HSE06@PBE run on CuAu-ordered GaP0.5As0.5 finished: theoretical band-gap energy = 1.85 eV [observed: GaP0.5As0.5 (alloy, F-43m): band gap = 2.0 eV (300 K)]
DFT (LDA) run on A-type yttria finished: theoretical band-gap energy = 4.10 eV [observed: Y2O3 (Ia-3): band gap = 5.6 eV (approximate)]
PBE0@PBE run on aluminium selenide (R3, no. 146), ε_biax = +2.25% in the (0001) plane finished: theoretical band-gap energy = 2.42 eV [observed: unstrained Al2Se3 (defect wurtzite, P63mc): band gap = 3.1 eV (300 K)]
DFT-r2SCAN run on zinc-blende cobalt mononitride finished: theoretical band-gap energy = 0.00 eV